{"formula": "wurtzite BeO", "xc": "GW (G0W0@LDA)", "calculated energy band gap [eV]": 10.7, "experimental value": "band gap = 10.6 eV (wurtzite)"}
{"formula": "MgGeTe3", "sg": "Pm", "xc": "rev-vdW-DF2", "remark": "doubtful: the gap is so narrow that the bands may be inverted", "hole conductivity effective mass (directional harmonic mean) [mₑ]": 0.474}
{"formula": "KScO2", "sg": "R-3m", "case": "uniaxial strain ∥ [1-100]: +3%, transverse dimensions constant", "xc": "DFT (LDA)", "remark": "without LO-TO splitting", "maximum zone-center phonon frequency (no LO-TO splitting) [cm⁻¹]": 524}
{"formula": "Fe4Ni", "sg": "Fmmm", "case": "+1% biaxial strain in the (001) plane", "xc": "DFT-PBEsol", "lattice parameter a [Å]": 2.858, "lattice constant b [Å]": 3.949, "cell length c [Å]": 19.42, "crystallographic density Dx [g/cc]": 8.546, "average nearest-neighbour interatomic distance [Å]": 2.408, "distance from iron to the closest atom in its first coordination shell [Å]": 2.404}
{"formula": "LaYO3", "sg": "P3m1", "case": "+1.2% biaxial strain parallel to (0001)", "xc": "GW (G0W0@PBE)", "calculated energy band gap [eV]": 5.8}
{"formula": "La2CrNiO6", "sg": "R-3", "xc": "DFT-PBEsol", "net magnetization [μB per atom]": 0.4}
{"formula": "In6PNAs2Sb2", "sg": "Cm", "case": "under +1.2% shear between [100] and [010]", "xc": "DFT-PBEsol", "calculated energy band gap [eV]": 0.0}
{"formula": "Al4P3As", "sg": "Cm", "xc": "r2SCAN+D3(BJ)", "bulk modulus K [GPa]": 89}
{"formula": "CoSe", "sg": "Cmcm", "case": "-1% biaxial strain parallel to (001)", "xc": "RPBE", "net magnetization [μB per atom]": 0.0}
{"formula": "Na3Mn2FeO6", "sg": "P-1", "xc": "PBE+U", "calculated band gap on the k-point mesh, which may exceed the true gap (0 if below 0.1 eV) [eV]": 1.18}
{"formula": "Ru3Ni", "sg": "P-6m2", "case": "+3% biaxial strain parallel to (0001)", "xc": "DFT-PBE", "softest optical mode frequency at q = 0 (negative if unstable) [cm⁻¹]": 123.4}
{"formula": "rock-salt ScAs", "sg": "Fm-3m", "xc": "PET-MAD-S 1.6 (machine-learned potential)", "heat of formation [eV/atom]": -1.6, "experimental value": "formation enthalpy = -65.2 kcal/mol (NaCl structure)"}